We ran HSE on a (100)-oriented surface of tetragonal Tl2ZnF4 (space group No. 139) (4.1 Å film) and found that its ionization energy is 7.46 eV.
We ran LDA on the (110) surface of cubic CaZrF6 (space group Fm-3m) (12.0 Å film) and found that its calculated band gap is 5.59 eV.
When a neutral Ga interstitial in In3Ga2AlAs6 (space group Pm) (24-atom cell, from the pure elements) is calculated with rMS-RPBEl (remark: doubtful: it includes the strain energy of another functional's geometry), the formation energy is 2.23 eV.
When a neutral Rb self-interstitial (Rb(i)) in monoclinic RbEuAsS3 (space group No. 14) (24-atom cell) is calculated with HISS, the calculated widest gap near the Fermi level is 1.343 eV, the calculated gap between filled and empty levels is 0.910 eV, the net spin moment of the cell is 27 μB and the largest spin moment on one atom is 6.907 μB. Experimentally, undoped RbEuAsS3 (P21/c) has a band gap of 2.0 eV.